How well do first-principles methods describe KCuZrS3 (Cmcm)?

Band gap. Calculations give 0.63 eV with PBE, 1.90 eV with DD-RSH-CAM with spin-orbit coupling, 0.58 eV with PBEsol, 0.93 eV with LAK, 1.49 eV with HSE06, 0.67 eV with RPBE, 0.83 eV with r2SCAN+rVV10, 1.81 eV with an optimally tuned hybrid with spin-orbit coupling, 1.65 eV with DD-r2SCANH with spin-orbit coupling, 0.50 eV with LDA, 0.71 eV with TPSS, 0.59 eV with WC, 1.45 eV with HSEsol and 0.85 eV with r2SCAN. In the lab it is 1.4 eV (powder, diffuse reflectance).